FeCo2CSn [P4/mmm], -0.75% biaxial strain parallel to (001) / GGA-PBE / cell parameter a 3.811 Å / lattice constant c 3.916 Å / density 8.889 g/cm³ / mean nearest-neighbour (NN) spacing 2.074 Å / shortest Fe–neighbor distance in the first coordination shell 1.958 Å / maximum first-shell bond length around iron 1.958 Å
wurtzite AlAs [P63mc], +1.5% uniaxial strain along [1-100] / GFN1-xTB (tight binding) / volume 22 Å3/atom [observed: unstrained AlAs (F-43m): volume 22.67 Å³/atom (diffraction)]
Ag9InSbBi [P3m1] / PET-OMAD-S (machine-learned potential) / arithmetic mean of the Voigt and Reuss shear moduli 22.07 GPa / Young's modulus (Voigt–Reuss–Hill average) 61.30 GPa / C11 123.9 GPa / C12 77.15 GPa / C13 72.91 GPa / C33 132.1 GPa
ordered Cd0.4Zn0.6Te [R3m] / SevenNet-l3i5+D3(BJ) (machine-learned potential) / incompressibility 44 GPa
Cu2PdSn [P21/m] / LDA / near-Fermi-level density of states (DOS, window half-width ≈ 0.2 eV) 0.361 states/eV per atom
Li2Cr3SeO8 [R-3m] / GGA-PBEsol / density 4.368 g/cm³ / mean nearest-neighbour (NN) spacing 1.965 Å / cell parameter a 5.840 Å / lattice constant c 14.55 Å / average Se-site bond length (6 nearest neighbors) 1.996 Å
V3GeSe8, sheet / GGA-PBE / cell parameter a 7.006 Å / lattice parameter b 12.10 Å / mean nearest-neighbour (NN) spacing 2.507 Å / out-of-plane distance between the outermost atoms 3.053 Å / shortest Se–neighbor distance in the first coordination shell 2.494 Å / maximum first-shell bond length around selenium 2.590 Å
SrCr2O4 [Pmn21] / PBE+U / E_f -2.7 eV/atom
Ag4AsCl [R-3m] / PET-MAD-S 1.6 (machine-learned potential) (remark: without LO-TO splitting) / highest Γ-point phonon frequency 206 cm⁻¹
HfSnS4 [Imma] / GGA-PBEsol / E_f -1.0 eV/atom
ordered CdTe0.5Se0.5 [Cm], -3% strain applied along the [010] axis / GGA-PBE / mh* (harmonic average over directions) 0.125 m0 / strain energy per atom 3.937 meV/atom / longitudinal stress in uniaxial tension (+) or compression (−) -1.249 GPa
FePtNi6 [Cmcm], under biaxial strain of +1.5% in the (010) plane, other dimensions fixed / rVV10 / total magnetic moment per atom 0.9 μB/atom
CeRu4P12 [Im-3], at 2 GPa / LDA (remark: without LO-TO splitting) / highest Γ-point phonon frequency 443 cm⁻¹
Ag3CuI4 [R-3m] / GFN1-xTB (tight binding) / C33 82.68 GPa / C44 23.78 GPa
HgZn3S4 [Pm] / HSE06@PBE / calculated minimum direct band gap 2.170 eV
ordered Mg0.6Zn0.4S [Immm], -1% strain applied along the [010] axis / PET-OMat-S (machine-learned potential) / volume 17 Å3/atom
LiPdSn2 [Fm-3m] / LDA (remark: without LO-TO splitting) / highest Γ-point phonon frequency 265 cm⁻¹
ordered PtS0.5Se1.5 [Pm], ordering with Pm symmetry, 42% of pairs unlike / LAK (remark: doubtful: it includes the strain energy of another functional's geometry) / E − E(P2/m ordering) 0.745 meV/atom
Pt3PdGe2Si2 [Pm] / r²SCAN / shortest Pd–neighbor distance in the first coordination shell 2.482 Å / maximum first-shell bond length around palladium 2.956 Å
Ni2CoInBi [P3m1] / GGA-PBEsol / density 9.725 g/cm³ / mean nearest-neighbour (NN) spacing 2.467 Å / cell parameter a 4.007 Å / lattice constant c 6.141 Å / average Co-site bond length (12 nearest neighbors) 2.723 Å
Mo2SSeTe2 [P3m1], -0.75% biaxial strain parallel to (0001) / HSE06@PBE / calculated electronic band gap 0.8 eV
Ge2InSbTe5 [P3m1], +1.6% strain applied along the [1-100] axis / r2SCAN+rVV10 / volume 30 Å3/atom
Hf2Zr3N5 [I4/mmm] / MACE-MPA-0 (machine-learned potential) (remark: without LO-TO splitting) / highest Γ-point phonon frequency 456 cm⁻¹
CdCl2, sheet, -0.8% equibiaxial in-plane strain / HSE / E_vac − E_VBM 8.8 eV